Calculated properties

[GGA-PBEsol] PtAu in Pm: volume = 15.9 Å³/atom
[vdW-DF-cx] TiN: volume = 9.4 Å³/atom [experiment: volume 9.49 Å³/atom (diffraction)]
[LDA] AlBN2 in P-6m2: volume = 11.8 Å³/atom
[PET-MAD-S 1.6 (machine-learned potential)] Sn3Ge2Si in Cm, -2.4% uniaxial strain along [100]: volume = 27.9 Å³/atom
[LDA] bcc Fe in Im-3m: volume = 10.6 Å³/atom [experiment: volume 11.73 Å³/atom (diffraction)]
[PET-OMat-S (machine-learned potential)] InP, ε_[110] = -2.25%, uniaxial: volume = 26.2 Å³/atom [experiment: unstrained InP (F-43m): volume 25.03 Å³/atom (diffraction)]
[SevenNet-0 (machine-learned potential)] ordered W0.5Mo0.5N in Cc, -2% equibiaxial strain in (001): volume = 10.1 Å³/atom
[Stillinger-Weber (force field)] CdHg2ZnS4 in Cm: volume = 23.6 Å³/atom